Crystal & Symmetry & System & Theory & Remark & Result & lab value \\
\hline
tetragonal Ga$_4$GeO$_4$ & No. 82 & - & r2SCAN+D3(BJ)-ATM & - & mean electronic relative permittivity 5.574; long-wavelength refractive index (mean over directions) 2.361 & - \\
Ga4AlAs2N3 & P1 & - & r2SCAN meta-GGA & doubtful & mean electronic relative permittivity 8.387; long-wavelength refractive index (mean over directions) 2.896 & - \\
chalcopyrite ZnGeP$_2$ & - & - & DFT (PBEsol) & doubtful & mean electronic relative permittivity 12.28; long-wavelength refractive index (mean over directions) 3.505 & electronic permittivity 10.07 (chalcopyrite), refractive index 3.1 (chalcopyrite, mid-infrared) \\
orthorhombic MgZn$_3$Se$_3$Te & No. 38 & (001) plane strained biaxially by +1.5% & DFT (PBEsol) & doubtful & mean electronic relative permittivity 7.138; long-wavelength refractive index (mean over directions) 2.672 & - \\
monoclinic Al$_3$GaS$_4$Te$_2$ & No. 8 & - & DFT (PBEsol) & - & mean electronic relative permittivity 6.215; long-wavelength refractive index (mean over directions) 2.493 & - \\
monoclinic Sc$_2$GaCu$_3$O$_6$ & No. 12 & - & DFT (PBEsol) & doubtful: it relaxed to a cell whose proportions differ from the given one's by over 8% & mean electronic relative permittivity 6.103; mean lattice thermal conductivity at 300 K 11.27 W/(m K); mean lattice thermal conductivity at 300 K with a single isotope of each element 11.35 W/(m K); long-wavelength refractive index (mean over directions) 2.470 & - \\
KNaNb2O6 & R3m & - & r2SCAN+D3(BJ)-ATM & - & mean electronic relative permittivity 4.867; long-wavelength refractive index (mean over directions) 2.206; birefringence (extraordinary less ordinary index) -0.088 & KNaNb2O6 (alloy, Amm2): electronic permittivity 4.8 (99% dense, 295 K, oscillator fit to infrared reflectivity and THz spectra); Na0.5K0.5NbO3 (alloy, Amm2): refractive index 2.247 (film, at 670 nm, in the basal plane, 298 K, waveguide refractometry) \\
Ca2SnS3 & P-3m1 & - & DFT (PBEsol) & - & mean electronic relative permittivity 7.319; mean lattice thermal conductivity at 300 K 2.607 W/(m K); lattice thermal conductivity across the c axis at 300 K 2.734 W/(m K); lattice thermal conductivity along the c axis at 300 K 2.352 W/(m K); mean lattice thermal conductivity at 300 K with a single isotope of each element 2.629 W/(m K); long-wavelength refractive index (mean over directions) 2.705 & - \\
SnO2 & Cc & - & r2SCAN+D3(BJ) & - & mean electronic relative permittivity 2.761; long-wavelength refractive index (mean over directions) 1.662 & SnO2 (rutile, P42/mnm): electronic permittivity 4, refractive index 2.006 \\
tetragonal BaCaH$_2$N$_2$ & No. 109 & - & DFT-LDA & - & mean electronic relative permittivity 5.054; long-wavelength refractive index (mean over directions) 2.248 & - \\
triclinic In$_2$SnS$_5$ & No. 1 & - & DFT (PBEsol) & - & mean electronic relative permittivity 5.946; long-wavelength refractive index (mean over directions) 2.438 & - \\
RbBrF2 & P63/mmc & +1.5% shear strain between [0001] and [1-100] & r2SCAN meta-GGA & - & mean electronic relative permittivity 2.111; long-wavelength refractive index (mean over directions) 1.453 & - \\